Computed values

Calculations on CdZnSi2As4 (#82) ((100) biaxial strain, ε_∥ = +2%, ε_⊥ = 0) with HSE06 yield a calculated band gap of 1.4 eV. Calculations on MgSc3Mn2 (P4/mmm) with PBEsol+SOC yield a calculated band gap of 0.0 eV. With HSE06, we obtain for K2Ca2BiAs (#99) (+1.5% (001) biaxial strain) a calculated band gap of 1.6 eV. With HSE06, we obtain for Ruddlesden-Popper Sr2TiO4 (I4/mmm) (+3% shear strain between [100] and [001]) a calculated band gap of 3.5 eV. Experimentally, unstrained Sr2TiO4 (K2MgF4-type layered perovskite, I4/mmm) has a band gap of 3.46 eV (powder, diffuse reflectance spectroscopy). Calculations on Cs3Rb2CuSb2 (#166) ([0001], [11-20] shear strain component = +1.5%) with rev-vdW-DF2 yield a calculated band gap of 0.8 eV. Calculations on As4Te3 (#166) with LDA yield a calculated band gap of 0.0 eV. Calculations on ZnGeO3 (#38) (+2.4% strain applied along the [010] axis) with HSE06 yield a calculated band gap of 3.4 eV. With HSE06, we obtain for CoCuAg8 (#65) (remark: not the ground state) a calculated band gap of 0.0 eV. Calculations on WCu (#2) with HSE12s yield a calculated band gap of 0.0 eV. Calculations on TiCr2 (Fd-3m) (+1.5% biaxial strain in the (001) plane) with r2SCAN yield a calculated band gap of 0.0 eV. Calculations on bixbyite In2O3 (+3% (111) biaxial strain) with r2SCAN+D3(BJ) yield a calculated band gap of 1.4 eV. In experiments on In2O3 (Ia-3), the optical gap is 3.75 eV (undoped). With HSE06, we obtain for CdHg3Te4 (I-42m) a calculated band gap of 0.3 eV. Calculations on Au4ZnGe2 (#123) (in the Rh4ZnGe2 lattice) with HSE06 yield a calculated band gap of 0.0 eV. Calculations on CoNiGeSi (#31) (in the IrNiGeSi lattice) with HSE06 yield a calculated band gap of 0.0 eV. Calculations on SnSi5 (I-4m2) with HSE06 yield a calculated band gap of 0.9 eV. With PBEsol, we obtain for t-ZrO2 (+1% strain applied along the [001] axis) a calculated band gap of 4.1 eV. As measured, unstrained ZrO2 (tetragonal, P42/nmc) has a band gap of 5.8 eV. With rev-vdW-DF2, we obtain for ordered CGe0.5Si2.5 (#25) a calculated band gap of 0.0 eV. Calculations on wurtzite CdTe with HSE06 yield a calculated band gap of 1.6 eV. When CdTe (P63mc) is measured, the band gap is 1.47 eV (film, UV-Vis absorption). With HSE06, we obtain for CdGa4Bi4Se (#160) a calculated band gap of 0.0 eV. With HSE12, we obtain for β-LiAl (#227) a calculated band gap of 0.0 eV. Experiment gives it a band gap of 0 eV (NaTl type, metallic, no gap). With r2SCAN+rVV10, we obtain for ZrRuAuZn (Pmmm) a calculated band gap of 0.0 eV. Calculations on BaScLiSSe2 (#63) (+2% (100) biaxial strain) with GW (G0W0 from r2SCAN) yield a calculated band gap of 2.6 eV. Calculations on LaAlTe2 (#6) (under uniaxial strain of -3.6% in the [001] direction, other dimensions fixed) with HSE06 yield a calculated band gap of 0.7 eV. Calculations on Ag4InBi3Sb4 (#6) with AM05 yield a calculated band gap of 0.0 eV.